| formula | symmetry | case | lab value | functional | remark | result |
|---|---|---|---|---|---|---|
| MgCdSTe | P3m1 | +0.5% uniaxial strain along [0001] | - | DFT-r2SCAN | - | min. optical phonon freq. at Γ (imag. as negative) 42.06 cm⁻¹ |
| HgLi2SiS2Se2 | Fmm2 | - | - | DFT-PBEsol | - | electron effective mass m* 0.20 m₀ |
| Al3Cu | Pmmn | - | - | rSCAN | - | near-Fermi-level density of states (DOS, window half-width ≈ 0.2 eV) 0.281 states/eV per atom |
| ordered Si0.5Ge0.25Sn0.25 | R3m | at 8 GPa | - | DFT-r2SCAN | - | relative volume change -8.718 % |
| AlBAs2 | P-4m2 | -1% biaxial strain in the (001) plane | - | DFT-r2SCAN | - | calculated E_g^dir 1.043 eV |
| rhombohedral lanthanum ferrite | - | +2.4% biaxial strain in the (0001) plane | - | BEEF-vdW | - | calculated band gap 0.00 eV |
| BaLi2AsP | I4mm | - | - | DFT-PBEsol | - | formation energy from the elements -0.87 eV per atom |
| RuInLiH6 | P312 | - | - | DFT (LDA) | - | electron effective mass m* 0.58 m₀ |
| LuH2Br | R-3m | - | - | optB88-vdW | - | directionally averaged hole effective mass (harmonic mean) 0.229 m₀ |
| CdCa2H6 | Fm-3m | - | - | PET-OMAD-S (machine-learned potential) | without LO-TO splitting | highest phonon wavenumber at q = 0 (without LO–TO splitting) 1327 cm⁻¹ |
| Ba6SeSTe4 | C2/m | - | - | DFT-r2SCAN | - | formation energy from the elements -2.20 eV per atom |
| TiP2S6 | R3 | - | - | rVV10 | - | electron effective mass m* 1.71 m₀ |
| scandium tantalate (ScTaO4) | I41/amd | - | - | DFT-PBEsol | - | directionally averaged hole effective mass (harmonic mean) 1.752 m₀ |
| Ga2CuRu | P4/mmm | on the lattice of RuIrGa2 | - | DFT (LDA) | doubtful | mean Fermi velocity ⟨v_F⟩ 5.306 10⁵ m/s |
| TiMo2Si2C5 | R3m | -1% biaxial strain in the (0001) plane | - | PET-OMAD-S (machine-learned potential) | - | min. optical phonon freq. at Γ (imag. as negative) -35.84 cm⁻¹ |
| ZnCd2SSe2 | P3m1 | - | - | MACE-MPA-0 (machine-learned potential) | - | volume per atom 26.7 Å3/atom |
| Mg3RhCu2 | P4/mmm | - | - | DFT (LDA) | - | volume per atom 14.3 Å3/atom |
| ordered HgS0.8Se0.2 | I4/mmm | - | - | DFT-PBEsol | - | formation energy from the elements -0.08 eV per atom |
| IrRu5CrTi | Amm2 | at 8 GPa | - | DFT-r2SCAN | - | volume per atom 13.3 Å3/atom |
| CdAgICl2 | Cm | - | - | DFT-r2SCAN | doubtful | directionally averaged hole effective mass (harmonic mean) 0.919 m₀ |
| beta-Y2NCl3 | C2/m | - | volume = 21.86 Å³/atom (diffraction) | DFT-HSE06 | - | volume per atom 24.3 Å3/atom |
| zinc blende magnesium telluride | - | +1.6% biaxial strain in the (001) plane | unstrained MgTe (F-43m): band gap = 3.67 eV (2 K) | DFT-r2SCAN | - | calculated band gap 2.98 eV |
| InB4N5 | Imm2 | - | - | DFT-r2SCAN | - | longest In bond length in the first coordination shell 2.057 angstrom |
| copper iron selenide (CuFeSe2) | P-4m2 | - | - | rVV10 | not the ground state | bulk modulus 27 GPa |